Simulation summary

ThB6 (thorium hexaboride) (Pm-3m, no. 221) by DFT-PBEsol → cell volume per atom 10 Å³ per atom [measured: volume = 9.94 Å³/atom (diffraction)]
Fe4SeTe3 (P4mm), -3% uniaxial strain along [100] by PBE+D3(BJ) → cell volume per atom 19 Å³ per atom
TaP (tantalum phosphide) (I41md, no. 109) by DFT-r2SCAN → cell volume per atom 16 Å³ per atom
N8 Nb4 Ta3 V1 (Cm, no. 8), biaxially strained by +2.4% in the (001) plane by SevenNet-l3i5 (machine-learned potential) → cell volume per atom 11 Å³ per atom
baddeleyite (zirconia), biaxially strained by +0.8% in the (010) plane by rigid-ion Morse (force field) → cell volume per atom 12 Å³ per atom [measured: unstrained ZrO2 (P21/c): volume = 11.73 Å³/atom (298 K, diffraction)]
Sr2TiSnO6 (P4/mmm) by vdW-DF-cx → cell volume per atom 13 Å³ per atom
B2 La1 O6 Sc1 (R-3, no. 148) by DFT-PBEsol → cell volume per atom 12 Å³ per atom
Na6BiSbO8 (P2), -4.5% biaxial strain in the (100) plane by SevenNet-0 (machine-learned potential) → cell volume per atom 12 Å³ per atom
Ge1 Hf1 O8 Si2 (P3m1, no. 156), external pressure of 4.5 GPa by DFT-r2SCAN → cell volume per atom 20 Å³ per atom
Co1 Ni1 Si4 (R-3m, no. 166), biaxially strained by +1% in the (10-10) plane by DFT-PBEsol → cell volume per atom 13 Å³ per atom
Ga2ScBN4 (Cm) by MACE-MPA-0 (machine-learned potential) → cell volume per atom 11 Å³ per atom
SrSi2 (R-3m) by MACE-MPA-0 (machine-learned potential) → cell volume per atom 24 Å³ per atom [measured: SrSi2 (P4332): volume = 23.04 Å³/atom (diffraction)]